Calculated properties

Pb2CuWO6 [I4/m] / PET-OMat-S (machine-learned potential) (remark: without LO-TO splitting) / highest zone-center phonon frequency 797 cm-1
Pb2RuLi [Fm-3m] / DFT (PBEsol) / volume 18.7 Å³/atom
Ti2HfPb3O9 [P4/mmm] / SevenNet-l3i5 (machine-learned potential) / volume 13.2 Å³/atom
MoTe2, two-dimensional (2D) nanosheet / PBE0@PBE / calculated smallest direct gap 2.333 eV
CsLaHf2Se6 [P-6m2] / PET-OMat-S (machine-learned potential) / lowest optical phonon at the zone centre (negative if imaginary) -97.42 cm⁻¹
SnRuSr2O6 [P4/mmm] / MACE-MPA-0 (machine-learned potential) / bulk modulus 151 GPa
ordered AlP0.375As0.625 [Pm] / PET-OMat-S (machine-learned potential) / elastic Debye temperature 426.9 K
Ni2PdCoFe6 [P4mm] / WC / density of states within about 0.2 eV of the Fermi level 0.958 states/eV per atom / spin polarisation near the Fermi level -39.10 % / largest spin moment on one atom 2.733 μB
AlGaNAs [P3m1] / DFT (LDA) / density of states within about 0.2 eV of the Fermi level 0.081 states/eV per atom
BiSbO4 [Cmmm], uniaxial strain ∥ [001]: +0.8% / CHGNet 0.3.0 (machine-learned potential) / volume 14.7 Å³/atom; vs expt.: unstrained BiSbO4 (C2/c): volume = 12.86 Å³/atom (293 K, diffraction)
MoSeTe [P63mc], +0.8% biaxial strain in the (0001) plane / PBEsol0 / calculated band gap 1.63 eV
GeSSe, two-dimensional (2D) nanosheet, -3% equibiaxial in-plane strain / DFT (LDA) (remark: doubtful) / energy relative to the unstrained cell 16.43 meV/atom
ordered W0.25Mo0.75Te2 [Pmm2] / DFT (LDA) (remark: doubtful) / mean electron effective mass 0.49 m_e
Ti2CaPbO6 [P4/mmm], at p = 4.5 GPa / r2SCAN+rVV10 / volume 11.5 Å³/atom
VNbN2 [P3m1] / MS2 / density of states within about 0.2 eV of the Fermi level 0.435 states/eV per atom / mean Fermi velocity 2.901 10⁵ m/s
Ga2SbAs [P3m1], +3% biaxial strain in the (0001) plane / DFT (PBE) / energy relative to the unstrained cell 16.01 meV/atom / mean in-plane stress, positive in tension 3.083 GPa
HfSi4CGe4 [R3m] / LAK / calculated band gap 0.00 eV
SnTiPb2O6 [Pmm2] / MACE-MPA-0 (machine-learned potential) / volume 13.7 Å³/atom
Pt3TeSe5 [P3m1] / DFT (LDA) / density of states within about 0.2 eV of the Fermi level 0.300 states/eV per atom
ordered Ga0.5Al0.5P [P-4m2] / GFN1-xTB (tight binding) / volume 21.9 Å³/atom
Lu2CH2 [I-4m2] / PET-OMAD-S (machine-learned potential) / volume 19.0 Å³/atom
zincblende GaN [F-43m] / DFT (LDA) / calculated smallest direct gap 1.951 eV; vs expt.: band gap = 3.3 eV (zincblende, 0 K, direct)
diamond-cubic Ge [Fd-3m] / PW91 (remark: doubtful: it includes the strain energy of another functional's geometry) / energy relative to the lonsdaleite structure -16.87 meV/atom
Ge5Si [Imm2] / LAK / volume 23.5 Å³/atom